- GaZn2Nb [P4/mmm, tetragonal], spin-orbit: if heavy: r2SCAN r2SCAN resistivity of a square wire of width 8 nm at 300 K, including any spin-orbit correction 27.6 μΩ·cm
- Ga2MgS4 [R-3m, rhombohedral]: HSE06+D3 calculated smallest direct band-gap energy E_g,dir 2.41 eV, volumetric mass density 3.47 g cm⁻³, energy above the convex hull of competing phases 8 meV per atom
- GaLaC3 [P6/mmm, hexagonal]: r2SCAN volume per atom 14.9 Å³ per atom
- ZnInAlO4 [Cmcm]: HSE06 volume per atom 11.5 Å³ per atom
- LiNi2P2 [I4/mmm]: phonons alone in r²SCAN, at 300 K electron λ_mfp (300 K, r2SCAN) 6.6 nm
- Pt2SiS2 [Pbcn, orthorhombic], (1 2 0) slab: r2SCAN specific surface energy 0.80 J/m²
- Nb7HfBaK7O24 [R3m, rhombohedral]: r²SCAN, of the electrons alone, at long wavelengths Δn 0.061, refractive index (RI) 2.185
- Sn2NaS4 [Fd-3m, cubic]: r²SCAN+rVV10 a-axis plasma frequency 2.88 eV, intraband plasma frequency for b-axis polarisation 2.88 eV, c-axis plasma frequency 2.88 eV, ω_p (maximum over directions) 2.88 eV
- V3C2H [R-3m, rhombohedral]: r2SCAN r2SCAN electron-phonon resistivity at 300 K in the lowest-resistivity direction 18.16 μΩ·cm, ratio of the largest to the smallest principal resistivity calculated with r2SCAN 1.25, ρ_ph(77 K) from Ziman's formula with r2SCAN 1.17 μΩ·cm, r2SCAN relative temperature coefficient of the electron-phonon resistivity, d(ln ρ)/dT, at 300 K 0.473 % per K, electron transport lifetime τ_tr at 300 K (Drude model, r2SCAN) 7.4 fs, r2SCAN plasma frequency 5.62 eV
- AlTaO4 [P2/c], temperature: 300: r2SCAN r2SCAN BTE lattice thermal conductivity along c at 300 K 13.51 W/m-K [experiment: AlTaO4 (C2/m): thermal conductivity 3.9 W/(m K) (polycrystal, 94.5% dense, 298 K, laser flash with DSC heat capacity)]
- CdZn2C3N6 [F222, orthorhombic]: r²SCAN+rVV10 volumetric mass density 3.61 g cm⁻³, energy above the convex hull of competing phases 33 meV per atom, E_coh 4.80 eV per atom
- Mn2HS [Cmcm], double counting: fixed, bands: r2scan, kelvin: 600, wavelength: 5000: r²SCAN+DMFT at 600 K with no U on the anions and a fixed double counting, paramagnetic, from the conductivity under 0.5 eV ħω_p (DMFT, σ(ω) integrated from 0 to 0.5 eV) 2.38 eV
- SnFe9 [P4/m, tetragonal], (2 1 0) slab: r2SCAN work function φ 4.39 eV
- BiY3La6P6S2 [R-3, rhombohedral]: a learned potential, on a structure that the potential relaxed and DFT didn't MLIP-relaxed volume (no DFT relaxation) 25.84 Å³ per atom, energy of formation ΔE_f from a machine-learned interatomic potential at the geometry optimized with that potential rather than DFT -1.868 eV per atom, MLP-predicted formation energy with respect to competing phases for a structure relaxed by the MLP only, without DFT 45 meV per atom
- PtSr4As2 [I-42d, tetragonal], temperature: 600, bands: hse06, doping: 19: Boltzmann transport at a constant relaxation time (r²SCAN's bands fitted to HSE06's, with spin-orbit coupling) Seebeck coefficient at 600 K and a hole concentration of 10¹⁹ cm⁻³ in the constant relaxation time approximation 506 μV/K, transport effective mass at a hole density of 10¹⁹ cm⁻³ and 600 K 2.30 mₑ, p-type complexity factor N_v*K* at 600 K and p = 10¹⁹ cm⁻³ 1.2, maximum p-type power factor at 600 K (τ = 10 fs) 16.1 μW/(cm K²), maximum p-type power factor along the best axis at 600 K (τ = 10 fs) 16.8 μW/(cm K²), thermoelectric power factor (PF) anisotropy ratio, best/worst axis, with hole doping optimised for the best axis (T = 600 K) 1.1
- koechlinite (MoBi2O6): r²SCAN with independent particles and HSE06's gap, at 589 nm Δn at 589 nm (for hν < direct E_g) 0.115, index of refraction at λ = 589 nm (if hν is below the direct bandgap) 2.49
- BaI2O6 [Fdd2, orthorhombic]: r2SCAN electronic dielectric permittivity ε_el (r2SCAN meta-GGA) 3.17
- SnZnBeGeP4 [I-4, tetragonal], temperature: 300: Boltzmann equation in r²SCAN mean phonon thermal conductivity at 300 K calculated with the r2SCAN functional 28.6 W/m-K, minimum principal component of κ_ph(300 K) from the BTE at the r²SCAN level 28.20 W/m-K, κ_L anisotropy (max/min) at 300 K from the r²SCAN phonon BTE 1.02, average frequency-normalised phonon linewidth at 300 K (Boltzmann transport, r2SCAN) 0.42 %, fraction of the phonon thermal conductivity carried by interband tunneling at 300 K (r2SCAN BTE) 0.20 %
- Pd8LuCa7 [Pm-3m, cubic]: r2SCAN calculated band gap 0.00 eV
- Zn2GeSiAs4 [I-4, tetragonal], temperature: 300, bands: hse06, carriers: electrons, doping: 19: strained cells' stresses (r²SCAN) AMSET input longitudinal modulus 135 GPa
- NiMgO2 [I4_1/amd, tetragonal]: r²SCAN+U highest magnetic moment on any atom 1.66 Bohr magnetons, saturation magnetic polarisation J_s 0.00 T, lowest energy among non-FM spin configurations, referenced to FM -86 meV per magnetic atom
- Si3As4O12 [R3c, rhombohedral], (11-23) slab: r²SCAN+rVV10 (remark: may be polar) specific surface energy 0.56 J/m²
- HgBr2 [P-3m1, trigonal]: r²SCAN+rVV10 magnetic moment 0.00 μ_B/atom
- LuBO3 [P6_3/m, hexagonal]: PBE0 ΔE_f -3.16 eV per atom